Computed values

formula, symmetry, system, method, result, measured
FeNi2Zn, Fm-3m, "double counting: fixed, bands: r2scan, kelvin: 600", "r2SCAN+DMFT at 600 K with a fixed double counting, paramagnetic", energy gap from paramagnetic DMFT 0.0 eV; largest long-lived local moment of the paramagnet along a single axis from dynamical mean-field theory 2.44 μB; maximum instantaneous local moment along a single axis (DMFT) 2.66 μB, -
Lu2Fe4GeSiC2, Cm, -, "PBEsol+DMFT at 600 K with a fixed double counting, paramagnetic", energy gap from paramagnetic DMFT 0.0 eV; DMFT mass enhancement 1.59; DMFT-calculated electronic heat capacity coefficient per f.u. 39.7 mJ/(mol K²); maximum instantaneous local moment along a single axis (DMFT) 1.85 μB; largest long-lived local moment of the paramagnet along a single axis from dynamical mean-field theory 0.59 μB, -
Ni6Zn5Al, P2/m, -, "PBEsol+DMFT at 600 K with a fixed double counting, paramagnetic", energy gap from paramagnetic DMFT 0.0 eV; DMFT mass enhancement 1.30; DMFT-calculated electronic heat capacity coefficient per f.u. 12.6 mJ/(mol K²); maximum instantaneous local moment along a single axis (DMFT) 0.92 μB; largest long-lived local moment of the paramagnet along a single axis from dynamical mean-field theory 0.00 μB, -
Co2AlGe, P-6m2, "double counting: fixed, bands: pbesol, kelvin: 600", "PBEsol+DMFT at 600 K with a fixed double counting, paramagnetic", energy gap from paramagnetic DMFT 0.0 eV; DMFT mass enhancement 1.80; DMFT-calculated electronic heat capacity coefficient per f.u. 26.2 mJ/(mol K²); long-time local moment from DMFT 0.30 μB; maximum instantaneous local moment along a single axis (DMFT) 1.40 μB, -
Sr2Os2O7, Fd-3m, "double counting: following, bands: r2scan, kelvin: 600", "r2SCAN+DMFT at 600 K, paramagnetic", energy gap from paramagnetic DMFT 0.0 eV; long-time local moment from DMFT 0.96 μB; instantaneous local moment from dynamical mean-field theory 1.91 μB, -
Hf4FeC3, P63/mmc, "double counting: fixed, bands: r2scan, kelvin: 600", "r2SCAN+DMFT at 600 K with a fixed double counting, paramagnetic", energy gap from paramagnetic DMFT 0.0 eV; largest long-lived local moment of the paramagnet along a single axis from dynamical mean-field theory 0.91 μB; maximum instantaneous local moment along a single axis (DMFT) 1.93 μB, -
TaVFe4, F-43m, "double counting: fixed, bands: r2scan, kelvin: 600", "r2SCAN+DMFT at 600 K with a fixed double counting, paramagnetic", energy gap from paramagnetic DMFT 0.0 eV; largest long-lived local moment of the paramagnet along a single axis from dynamical mean-field theory 0.66 μB; maximum instantaneous local moment along a single axis (DMFT) 1.97 μB, -
V2Pd7Te2, Amm2, "double counting: fixed, bands: pbesol, kelvin: 600", "PBEsol+DMFT at 600 K with a fixed double counting, paramagnetic", energy gap from paramagnetic DMFT 0.0 eV; DMFT mass enhancement 1.96; DMFT-calculated electronic heat capacity coefficient per f.u. 52.5 mJ/(mol K²); largest long-lived local moment of the paramagnet along a single axis from dynamical mean-field theory 1.48 μB; maximum instantaneous local moment along a single axis (DMFT) 2.37 μB, -
Sr4Tc5O15, P4/m, "double counting: following, bands: r2scan, kelvin: 600", "r2SCAN+DMFT at 600 K, paramagnetic", energy gap from paramagnetic DMFT 0.0 eV; long-time local moment from DMFT 1.88 μB; instantaneous local moment from dynamical mean-field theory 2.38 μB, -
CoRhPd2, P-6m2, "double counting: fixed, bands: pbesol, kelvin: 600", "PBEsol+DMFT at 600 K with a fixed double counting, paramagnetic", energy gap from paramagnetic DMFT 0.0 eV; DMFT mass enhancement 3.07; DMFT-calculated electronic heat capacity coefficient per f.u. 68.0 mJ/(mol K²); largest long-lived local moment of the paramagnet along a single axis from dynamical mean-field theory 1.66 μB; maximum instantaneous local moment along a single axis (DMFT) 1.93 μB, -
Mn3FeB2, Fmm2, "double counting: fixed, bands: r2scan, kelvin: 600", "r2SCAN+DMFT at 600 K with a fixed double counting, paramagnetic", energy gap from paramagnetic DMFT 0.0 eV; largest long-lived local moment of the paramagnet along a single axis from dynamical mean-field theory 1.04 μB; maximum instantaneous local moment along a single axis (DMFT) 2.24 μB, -
Fe8Sn, R-3, "double counting: fixed, bands: pbesol, kelvin: 600", "PBEsol+DMFT at 600 K with a fixed double counting, paramagnetic", energy gap from paramagnetic DMFT 0.0 eV; largest long-lived local moment of the paramagnet along a single axis from dynamical mean-field theory 1.97 μB; maximum instantaneous local moment along a single axis (DMFT) 2.43 μB, -
CoPtBe2, Fm-3m, "double counting: fixed, bands: pbesol, kelvin: 600", "PBEsol+DMFT at 600 K with a fixed double counting, paramagnetic", energy gap from paramagnetic DMFT 0.0 eV; DMFT mass enhancement 1.40; DMFT-calculated electronic heat capacity coefficient per f.u. 3.7 mJ/(mol K²); largest long-lived local moment of the paramagnet along a single axis from dynamical mean-field theory 0.20 μB; maximum instantaneous local moment along a single axis (DMFT) 1.31 μB, -
K2Ba3Fe8Co2As10, C2/m, "u: 6.9, double counting: fixed, bands: r2scan, kelvin: 600", "r2SCAN+DMFT at 600 K with U = 6.9 eV and a fixed double counting, paramagnetic", energy gap from paramagnetic DMFT 0.0 eV; largest long-lived local moment of the paramagnet along a single axis from dynamical mean-field theory 1.00 μB; maximum instantaneous local moment along a single axis (DMFT) 2.12 μB, -
marcasite cobalt disulphide, -, "double counting: fixed, bands: r2scan, kelvin: 600", "r2SCAN+DMFT at 600 K with a fixed double counting, paramagnetic", energy gap from paramagnetic DMFT 0.0 eV; largest long-lived local moment of the paramagnet along a single axis from dynamical mean-field theory 0.76 μB; maximum instantaneous local moment along a single axis (DMFT) 1.47 μB, "CoS2 (Pa-3): band gap 0 eV (a metal, no gap)"
CoTi7N8, Fm-3m, "double counting: fixed, bands: pbesol, kelvin: 600", "PBEsol+DMFT at 600 K with a fixed double counting, paramagnetic", energy gap from paramagnetic DMFT 0.0 eV; largest long-lived local moment of the paramagnet along a single axis from dynamical mean-field theory 1.93 μB; maximum instantaneous local moment along a single axis (DMFT) 2.09 μB, -
Nb4Mn2Ge, Cmmm, "double counting: fixed, bands: r2scan, kelvin: 600", "r2SCAN+DMFT at 600 K with a fixed double counting, paramagnetic", energy gap from paramagnetic DMFT 0.0 eV; largest long-lived local moment of the paramagnet along a single axis from dynamical mean-field theory 0.80 μB; maximum instantaneous local moment along a single axis (DMFT) 2.18 μB, -
V2PdAu2, Immm, "double counting: fixed, bands: pbesol, kelvin: 600", "PBEsol+DMFT at 600 K with a fixed double counting, paramagnetic", energy gap from paramagnetic DMFT 0.0 eV; DMFT mass enhancement 2.58; DMFT-calculated electronic heat capacity coefficient per f.u. 41.7 mJ/(mol K²); largest long-lived local moment of the paramagnet along a single axis from dynamical mean-field theory 1.55 μB; maximum instantaneous local moment along a single axis (DMFT) 2.45 μB, -
VCrC, P4/nmm, "double counting: fixed, bands: pbesol, kelvin: 600", "PBEsol+DMFT at 600 K with a fixed double counting, paramagnetic", energy gap from paramagnetic DMFT 0.0 eV; DMFT mass enhancement 1.27; DMFT-calculated electronic heat capacity coefficient per f.u. 6.7 mJ/(mol K²); largest long-lived local moment of the paramagnet along a single axis from dynamical mean-field theory 0.23 μB; maximum instantaneous local moment along a single axis (DMFT) 1.97 μB, -
Fe4Ge3Si, R3, "double counting: fixed, bands: pbesol, kelvin: 600", "PBEsol+DMFT at 600 K with a fixed double counting, paramagnetic", energy gap from paramagnetic DMFT 0.0 eV; largest long-lived local moment of the paramagnet along a single axis from dynamical mean-field theory 0.67 μB; maximum instantaneous local moment along a single axis (DMFT) 1.80 μB, -
calcite-type vanadium(III) borate, -, "u: 4.1, double counting: following, bands: r2scan, kelvin: 600", "r2SCAN+DMFT at 600 K with U = 4.1 eV, paramagnetic", energy gap from paramagnetic DMFT 1.2 eV; largest long-lived local moment of the paramagnet along a single axis from dynamical mean-field theory 1.98 μB; maximum instantaneous local moment along a single axis (DMFT) 2.16 μB, -
MnRu3Ge6, Pcc2, "double counting: fixed, bands: r2scan, kelvin: 600", "r2SCAN+DMFT at 600 K with a fixed double counting, paramagnetic", energy gap from paramagnetic DMFT 0.0 eV; largest long-lived local moment of the paramagnet along a single axis from dynamical mean-field theory 1.26 μB; maximum instantaneous local moment along a single axis (DMFT) 2.24 μB, -
V3CrRu6Zn2, P-3m1, "double counting: fixed, bands: pbesol, kelvin: 600", "PBEsol+DMFT at 600 K with a fixed double counting, paramagnetic", energy gap from paramagnetic DMFT 0.0 eV; DMFT mass enhancement 1.68; DMFT-calculated electronic heat capacity coefficient per f.u. 31.7 mJ/(mol K²); largest long-lived local moment of the paramagnet along a single axis from dynamical mean-field theory 1.37 μB; maximum instantaneous local moment along a single axis (DMFT) 2.39 μB, -
CoNi2Cu2, R-3m, "double counting: fixed, bands: r2scan, kelvin: 600", "r2SCAN+DMFT at 600 K with a fixed double counting, paramagnetic", energy gap from paramagnetic DMFT 0.0 eV, -
Mn3B4, Immm, "j: 0.82, double counting: fixed, bands: r2scan, kelvin: 600", "r2SCAN+DMFT at 600 K with J = 0.82 eV and a fixed double counting, paramagnetic", energy gap from paramagnetic DMFT 0.0 eV; largest long-lived local moment of the paramagnet along a single axis from dynamical mean-field theory 1.52 μB; maximum instantaneous local moment along a single axis (DMFT) 2.37 μB, "Mn3B4 (Immm): band gap 0 eV (metallic, no gap)"
Co3Si5, R-3m, "double counting: fixed, bands: r2scan, kelvin: 600", "r2SCAN+DMFT at 600 K with a fixed double counting, paramagnetic", energy gap from paramagnetic DMFT 0.0 eV; DMFT mass enhancement 1.11, -
Ta8Fe16Zn3Ge5, P4/mmm, "double counting: fixed, bands: pbesol, kelvin: 600", "PBEsol+DMFT at 600 K with a fixed double counting, paramagnetic", energy gap from paramagnetic DMFT 0.0 eV; DMFT mass enhancement 1.64; DMFT-calculated electronic heat capacity coefficient per f.u. 82.8 mJ/(mol K²); largest long-lived local moment of the paramagnet along a single axis from dynamical mean-field theory 0.34 μB; maximum instantaneous local moment along a single axis (DMFT) 1.71 μB, -
MnO3 (manganese(VI) oxide), P2/c, "double counting: fixed, bands: pbesol, kelvin: 600", "PBEsol+DMFT at 600 K with a fixed double counting, paramagnetic", energy gap from paramagnetic DMFT 0.0 eV; DMFT mass enhancement 1.35; DMFT-calculated electronic heat capacity coefficient per f.u. 6.3 mJ/(mol K²); largest long-lived local moment of the paramagnet along a single axis from dynamical mean-field theory 0.38 μB; maximum instantaneous local moment along a single axis (DMFT) 1.88 μB, -
Fe3CoAl4, I4/mmm, "double counting: fixed, bands: pbesol, kelvin: 600", "PBEsol+DMFT at 600 K with a fixed double counting, paramagnetic", energy gap from paramagnetic DMFT 0.0 eV; DMFT mass enhancement 1.87; DMFT-calculated electronic heat capacity coefficient per f.u. 46.5 mJ/(mol K²); largest long-lived local moment of the paramagnet along a single axis from dynamical mean-field theory 0.75 μB; maximum instantaneous local moment along a single axis (DMFT) 1.80 μB, -
HfZrFe4, F-43m, "double counting: fixed, bands: pbesol, kelvin: 600", "PBEsol+DMFT at 600 K with a fixed double counting, paramagnetic", energy gap from paramagnetic DMFT 0.0 eV; DMFT mass enhancement 2.15; DMFT-calculated electronic heat capacity coefficient per f.u. 66.5 mJ/(mol K²); largest long-lived local moment of the paramagnet along a single axis from dynamical mean-field theory 0.95 μB; maximum instantaneous local moment along a single axis (DMFT) 2.04 μB, -
KCo2Ge2, I4/mmm, "double counting: fixed, bands: r2scan, kelvin: 600", "r2SCAN+DMFT at 600 K with a fixed double counting, paramagnetic", energy gap from paramagnetic DMFT 0.0 eV; DMFT mass enhancement 1.29; DMFT-calculated electronic heat capacity coefficient per f.u. 8.4 mJ/(mol K²); largest long-lived local moment of the paramagnet along a single axis from dynamical mean-field theory 0.13 μB; maximum instantaneous local moment along a single axis (DMFT) 1.40 μB, -
Mn2Al5, P63/mmc, "double counting: fixed, bands: pbesol, kelvin: 600", "PBEsol+DMFT at 600 K with a fixed double counting, paramagnetic", energy gap from paramagnetic DMFT 0.0 eV; largest long-lived local moment of the paramagnet along a single axis from dynamical mean-field theory 1.63 μB; maximum instantaneous local moment along a single axis (DMFT) 2.41 μB, -